DFT results

Crystal	Symmetry	Theory	Room-temperature resistivity [uOhm cm]	experimental value
NdPdGe2	Cmcm	DFT-r2SCAN	30.0	-
KCu4Se3	P4/mmm	DFT-r2SCAN	82.0	resistivity = 180 μΩ cm (single crystal, 300 K, dc four-probe)
intermetallic Sc2PdCuGa4	Amm2, orthorhombic	DFT-r2SCAN	28.0	-
Heusler InNi2Ti	-	DFT-r2SCAN	55.0	-
intermetallic NdMgPt	P-62m, hexagonal	DFT-r2SCAN	61.0	-
Er2MgGe2 (erbium magnesium germanide)	P4/mbm, tetragonal	DFT-r2SCAN	32.0	-
Heusler GaMnRu2	Fm-3m, cubic	DFT-PBEsol	32.0	-
PtSbSe	P2_13, cubic	PBEsol+SOC	48.0	-
Co3NiSi8 (cobalt nickel silicide)	Pm-3m, cubic	DFT-r2SCAN	8.6	-
intermetallic BaAu5	P6/mmm, hexagonal	PBEsol+SOC	29.0	-
half-Heusler MnRhSb	-	DFT-PBEsol	25.0	-
ε-NTa	P-62m, hexagonal	PBEsol+SOC	12.0	resistivity = 128 μΩ cm (ε)
ThAs	Fm-3m	PBEsol+SOC	15.0	-
Zr2Ni7	C2/m	DFT-r2SCAN	24.0	-
As4PS3Sc8	R-3m, rhombohedral	DFT-r2SCAN	17.0	-
intermetallic MnCoAl2	P4/mmm, tetragonal	DFT-PBEsol	9.9	-
intermetallic La12Ni6Zn	Im-3, cubic	DFT-r2SCAN	280.0	-
SrAu2	Imma	PBEsol+SOC	14.0	-
YRu4B4 (yttrium ruthenium boride)	I4_1/acd, tetragonal	DFT-PBEsol	140.0	-
HfTiN2 (hafnium titanium nitride)	P4/mmm, tetragonal	PBEsol+SOC	19.0	-
PdRhO2	R-3m	DFT-r2SCAN	13.0	resistivity = 10 μΩ cm (in the basal plane, 300 K, ion-beam-patterned bar)
intermetallic Pt2RhSn	P4/mmm, tetragonal	DFT-r2SCAN	45.0	-
intermetallic Ni2CuAl	P4/mmm, tetragonal	DFT-r2SCAN	8.7	-
intermetallic LaNiAg	Cmcm, orthorhombic	DFT-r2SCAN	39.0	-